Simulation summary

* trigonal NaAgPtF6 in No. 149: SevenNet-0 (machine-learned potential) (remark: without LO-TO splitting) ω_max(Γ) 508 cm-1
* monoclinic Hg3ZnS3Se in No. 6: CAM-B3LYP+SOC mean atomic volume 25.2 Å³ per atom
* trigonal HfTi2SiC4 in No. 156, +0.8% (0001) biaxial strain: hybrid DFT (HSE06) computed lowest direct band-gap energy E_dir 1.618 eV
* monoclinic V2PtS4Se2 in No. 12: rVV10 formation energy -0.71 eV/atom
* orthorhombic MgZr3Pt2CuAl2 in No. 38: PET-OMat-S (machine-learned potential) frequency of the lowest Γ-point optical mode (negative values denote imaginary frequencies) 101.2 cm-1
* rhombohedral Y2CO in No. 166: DFT (r2SCAN) (remark: doubtful: the average over energy may be far from the value at the Fermi level itself, and can even change the other way) DOS near EF (about ±0.4 eV) 0.180 states/eV per atom
* La2NiZn in Amm2, at 3 GPa: PET-OMat-S (machine-learned potential) mean atomic volume 23.8 Å³ per atom
* SnSi2 in C2/m, on the lattice of GeSi2: hybrid DFT (HSE06) computed bandgap 0.44 eV
* trigonal CdMg2O3 in No. 164: DFT (PBEsol) computed bandgap 2.08 eV
* cubic RbKO in No. 216: DFT (PBEsol) frequency of the lowest Γ-point optical mode (negative values denote imaginary frequencies) 130.5 cm-1, ⟨ε∞⟩ 3.401, strong optical absorption onset E_onset at 10 μm⁻¹ 3.065 eV, reflectance (589 nm) 13.24 %, refractive index at 589 nm 2.144, extinction coefficient at 589 nm 0.005
* tetragonal CuZnHgBSe4 in No. 82, at the lattice parameters of CuZnHgBS4: DFT (r2SCAN) computed lowest direct band-gap energy E_dir 0.987 eV
* tetragonal Ba2IrO4 in No. 139, +0.5% (110) biaxial strain: DFT (PBEsol) DOS near EF (about ±0.2 eV) 0.515 states/eV per atom, strain energy Es 0.506 meV/atom, ⟨σ∥⟩ (tension positive) 1.050 GPa
* rock-salt ZrO in Fm-3m: MS2 mean atomic volume 11.9 Å³ per atom [experiment: volume = 12.33 Å³/atom (diffraction)]
* rhombohedral In2Al2P3As in No. 160, -1% uniaxial strain parallel to [0001]: DFT (PBEsol) (remark: doubtful) ⟨ε∞⟩ 10.04, static refractive index n(0) averaged over directions 3.169
* cubic Zn6In2N in No. 225: HISS computed bandgap 0.00 eV
* Ti3AuAl2 in P4/mmm, on the lattice of Ti3CuAl2: r2SCAN+SOC computed bandgap 0.00 eV
* trigonal Y3HfAl8 in No. 156, at the lattice parameters of Sc3HfAl8: hybrid DFT (HSE06) DOS near EF (about ±0.4 eV) 0.378 states/eV per atom
* CuCNS in P63mc, +1.8% shear strain between [0001] and [1-100]: PET-OMAD-S (machine-learned potential) strain energy Es 0.136 meV/atom, τ_shear 0.154 GPa
* orthorhombic BeHgS2 in No. 26: DFT (r2SCAN) mean atomic volume 19.4 Å³ per atom
* trigonal SnSTe in No. 164: optB88-vdW (remark: without LO-TO splitting) ω_max(Γ) 265 cm-1
* tetragonal Cs2GeCl2I2 in No. 139, at the lattice parameters of Cs2SnCl2I2: hybrid DFT (HSE06) computed bandgap 2.42 eV
* rhombohedral KNaBa2Br6 in No. 146, +1.5% (0001) biaxial strain: G0W0+BSE index of refraction n at a wavelength of 589 nm accounting for electron-hole attraction 1.739
* Sc2Y3AlN6 in Cmmm: hybrid DFT (HSE06) computed lowest direct band-gap energy E_dir 1.462 eV
* trigonal NbZr2SiC4 in No. 156: MACE-MPA-0 (machine-learned potential) K0 153 GPa
* Nb2AuC in R-3m: hybrid DFT (HSE06) formation energy -0.52 eV/atom
* rhombohedral InPbSb2 in No. 166: LAK mean atomic volume 32.4 Å³ per atom
* Cs2Na2SeTe in P4mm: DFT (PBEsol) formation energy -1.06 eV/atom
* Heusler TiCo2Al: EAM (force field) mean atomic volume 13.8 Å³ per atom
* trigonal Zr2SSeTe2 in No. 156, -1% (0001) biaxial strain: rVV10 mean atomic volume 27.7 Å³ per atom
* hexagonal BaCuGe in No. 194: DFT (r2SCAN) ρλ along the c-axis 41.29 10⁻¹⁶ Ω m²
* hexagonal ScLu3Zr2 in No. 189: r2SCAN+SOC DOS near EF (about ±0.2 eV) 1.359 states/eV per atom
* cubic TaRhRuCu in No. 216: WC formation energy -0.26 eV/atom